First-principles data

When the (11-21) surface of Ca2Mg12Pt7 (P-6) is calculated with r²SCAN, the surface energy is 1.07 J/m².
We ran r²SCAN on Ti2TaAlC2 (P63/mmc) and found that its shear modulus is 134 GPa and its Young's modulus is 322 GPa.
We ran r²SCAN on a (100) slab of periclase (MgO) and found that its surface energy is 1.09 J/m². Experimentally, it has a surface energy of 1.2 J/m² (NaCl structure, (100) face, cleavage).
When Sc3S4 (I4/mmm) is calculated with r²SCAN, the volume is 19.7 Å³ per atom.
We ran r²SCAN on a (011) slab of Ti3CSb (Cmcm) and found that its surface energy is 1.79 J/m².
When Al2BiAs (I-42d) is calculated with r²SCAN+rVV10 (remark: with spin-orbit coupling), the energy above competing phases is 64 meV/atom.
When a (100) slab of YMg4Pd2 (P42/mnm) (slab: large) is calculated with RPBE, the adsorption energy of H by RPBE is -0.56 eV.
When Gd8MnAl7O24 (P-1) is calculated with HSE06 (remark: the magnetic order is undecided), the magnetic moment is 0.60 μB per atom.
We ran DD-r²SCANH on monoclinic SmNbO4 (remark: 4f levels left out) and found that its theoretical band gap is 6.06 eV. In the lab, SmNbO4 (C2/c) shows a band gap of 4.95 eV (monoclinic fergusonite, powder, UV-vis diffuse reflectance).
We ran r²SCAN on CuO (P42/mmc) and found that its magnetic moment is 0.00 μB per atom.
We ran r²SCAN+rVV10 on Li2CdSb (Fm-3m) and found that its formation energy is -0.43 eV per atom.
We ran HSE06 on monoclinic Cd3TeO6 and found that its theoretical least direct gap is 2.38 eV.
When Y12Zr12ON18 (C2/m) (no spin) is calculated with r²SCAN, the formation energy is -1.76 eV per atom.
When LaCu6 (P21/c) is calculated with r²SCAN, the shear modulus is 30 GPa and the Young's modulus is 82 GPa.
We ran r²SCAN+rVV10 on HfSe2 (R-3m) and found that its formation energy is -1.52 eV per atom.
We ran r²SCAN on CuBS2 (I-42d) and found that its energy of the cheapest swap of two unlike atoms is 2.48 eV.
We ran r²SCAN on a dilute B solute in TiV2C2 (Immm) and found that its heat of solution of B on C's site is -0.17 eV, its heat of solution of B on C's site at saturation is 1.42 eV and its change of volume by one atom of B on C's site is 1.9 Å³.
We ran LDA on a (20-21) slab of NiAs-type PdTe and found that its surface energy is 0.69 J/m².
When a (10-17) slab of Pd4Ag3 (R-3m) is calculated with r²SCAN (remark: on (10−17), next to Pd), the barrier to splitting adsorbed O2 in r2SCAN is 0.45 eV and the transition-state energy for splitting O2 in r2SCAN is -0.321 eV.
When Zr2CoNi (Fm-3m) is calculated with r²SCAN, the volume is 16.4 Å³ per atom.
When InSb-I is calculated with r²SCAN+rVV10, the mean surface energy of the equilibrium shape is 0.568 J/m², the flatness of the equilibrium shape is 1, the elongation of the equilibrium shape is 1, the sphericity of the equilibrium shape is 0.94 and the formation energy of a 5 nm particle is -0.043 eV per atom.
When the (101) surface of Ba6RhPt2 (Pnnm) is calculated with r²SCAN, the work function is 2.27 eV.
When the He interstitial in MoZn7 (Fm-3m) is calculated with r²SCAN, the change of the cell's net moment with one He atom added is 0.00 μB.
When Ti5VFe4 (P4/mmm) is calculated with r²SCAN, the magnetic moment is 0.00 μB per atom.
We ran r²SCAN+rVV10 on a (0001) slab of Tl2Hf(BO3)2 (R-3m) and found that its semilocal electron affinity is 1.22 eV and its semilocal ionisation energy is 5.19 eV.
When Na6MgTi3Si2O8(PO4)4 (P1) is calculated with r²SCAN+rVV10, the depth of the self-trapped hole's level is 2.29 eV and the hole self-trapping energy is 0.974 eV.
We ran SCAN on Ba4Ta2O9 (P63/m) and found that its formation energy is -3.24 eV per atom.
When the (114) surface of Mg4In2N (I41/amd) is calculated with r²SCAN (remark: perhaps lowered by a distortion), the surface energy is 0.91 J/m².
When TiW2Re (Immm) is calculated with r²SCAN, the formation energy is -0.25 eV per atom.
When Cu9Al27As17PSe18 (Pmm2) is calculated with r²SCANh, the volume is 22.1 Å³ per atom.
We ran r²SCAN on FeCo8 (I4/mmm) and found that its largest atomic moment is 2.93 μB, its magnetisation is 2.07 T, its size of the spin polarisation at Fermi level is 59 % and its lead of parallel spins over the best other order is 175 meV per magnetic atom.
When Ta2Fe3Ge (P63/mmc) is calculated with r²SCAN, the largest atomic moment is 2.28 μB, the magnetisation is 0.00 T, the size of the spin polarisation at Fermi level is 0.00 % and the lead of parallel spins over the best other order is -17 meV per magnetic atom.